First-principles data

Task: estimate the DFT-r2SCAN result for the (001) surface of Cu2HgSiTe2S2 (space group C2).
Answer: surface energy 0.33 J/m2

Task: estimate the derived from a search for surface states (r2SCAN+rVV10) result for SrCa2Pb4S7 (space group C2/m) (remark: may differ on a face or cut of like energy).
Answer: share of the crystal's semilocal gap that the face keeps 98 %

Task: estimate the DFT-r2SCAN result for Tl2TiO3 (space group Pnma).
Answer: magnetic moment 0.00 μB/atom

Task: estimate the DFT-r2SCAN result for VWMn2Si8 (space group Pmmm).
Answer: shear modulus 168 GPa and Young's modulus 394 GPa

Q: What does DFT-HSE06 give for RbTlIn2Te4 (space group P4/mcc)?
A: The theoretical least direct gap is 1.96 eV and the theoretical band gap with spin-orbit coupling is 1.44 eV.

Q: What does DFT-r2SCAN give for LaUPt2 (space group Pmmn)?
A: The magnetic moment is 0.00 μB/atom.

Task: estimate the r2SCAN+rVV10 result for Ba7Ga2Bi (space group Cmc21).
Answer: bulk modulus 17 GPa

Task: estimate the DFT-r2SCAN result for the point defect V_C⁰ in NpZrC2 (space group R-3m) (C-rich).
Answer: formation energy 1.16 eV

Q: What does revTPSS give for W3Ni4Pt2 (space group Immm)?
A: The volume is 13.0 Å³/atom.

Task: estimate the HSE06 with spin-orbit coupling where it matters, at 300 K result for InAl3P4 (space group P-43m).
Answer: density-of-states mass of the holes in HSE06 1.55 mₑ

Task: estimate the DFT-r2SCAN result for a neutral N vacancy in Zr3ON (space group R-3) (N-rich).
Answer: formation energy 3.66 eV

Task: estimate the r2SCAN+rVV10 result for Zr5Pb3 (space group P63/mcm).
Answer: volume 23.4 Å³/atom
Experiment gives it a volume of 23.04 Å³/atom (diffraction).

Q: What does DFT-HSE06 give for K3BiO (space group Cm)?
A: The theoretical least direct gap is 1.25 eV and the theoretical band gap with spin-orbit coupling is 0.82 eV.

Q: What does r2SCAN+rVV10 give for SrCaO2 (space group R-3m)?
A: The theoretical least direct gap is 4.07 eV.

Task: estimate the r2SCAN+rVV10 result for CsC7Te (space group R-3).
Answer: formation energy -0.20 eV/atom

Task: estimate the DFT-r2SCAN result for LaBi2Cu3O3Se3 (space group Pmmn).
Answer: density 8.11 g/cm³, energy above competing phases -3 meV/atom and cohesive energy 4.25 eV/atom